First-principles data

At the DFT-HSE06 level, lead zirconium oxide (space group Ima2) shows a volumetric mass density of 7.489 g/cc, an average nearest-neighbor distance of 2.125 Å, a unit cell dimension a of 5.526 Å, a b lattice parameter of 9.986 Å, a c lattice constant of 5.568 Å and an average of the 6 shortest interatomic distances from the Zr site of 2.106 Å. In the lab, PbZrO3 (Pbam) shows a density of 8.3 g/cm³.

At the r²SCAN+D3(BJ) level, BaMgBiF (space group P4/nmm) (-1% biaxial strain in the (001) plane) shows an average volume per atom of 26.2 Å3/atom.

At the vdW-DF2 level, LiAuH2 (space group R-3m) (-2% uniaxial strain along [11-20]) shows a lowest optical phonon frequency at Γ (imaginary shown as negative) of 142.9 cm-1.

According to DFT (LDA), Pb4HgSe2Te3 (space group R3m) has a formation energy of -0.34 eV per atom.

At the DFT (LDA) level, MgCd2Zn (space group Fm-3m) (remark: without LO-TO splitting) shows a highest phonon wavenumber at q = 0 (without LO–TO splitting) of 210 cm-1.

According to DFT-PBEsol, SrTiNb2O8 (space group C2/m) (remark: without LO-TO splitting) has a highest phonon wavenumber at q = 0 (without LO–TO splitting) of 903 cm-1.

According to DFT-PBEsol, AgCuO2 (space group Pmna) has an average volume per atom of 12.3 Å3/atom. Experiment gives AgCuO2 (R-3m) a volume of 12.39 Å³/atom (diffraction).

At the DFT-PBEsol level, ScGa2AlN4 (space group P3m1) (-3% biaxial strain in the (0001) plane) shows a calculated band gap of 2.45 eV.

According to DFT-r2SCAN, zirconium oxide (space group P4_2/nmc) (-1% uniaxial strain along [001]) has a unit cell dimension a of 3.605 Å, a c lattice constant of 5.176 Å, a volumetric mass density of 6.083 g/cc, an average nearest-neighbor distance of 2.078 Å, a shortest O nearest-neighbour distance of 2.078 Å and a longest O–X distance (X = first-shell neighbor) of 2.078 Å. In experiments on unstrained ZrO2 (P42/nmc), a = 3.592, c = 5.179 Å (diffraction). In experiments on unstrained ZrO2 (tetragonal, P42/nmc), the density is 5.86 g/cm³.

According to SG4, Ti5MoC3N3 (space group P3m1) has a DOS near EF (about ±0.4 eV) of 0.351 states/eV per atom.

At the DFT-HSE06 level, Hg7S5SeTe (space group R3m) shows a calculated band gap of 0.00 eV.

At the DFT (LDA) level, Ca4AsSbO (space group I4mm) (+0.8% biaxial strain in the (100) plane) (remark: without LO-TO splitting) shows a highest phonon wavenumber at q = 0 (without LO–TO splitting) of 408 cm-1.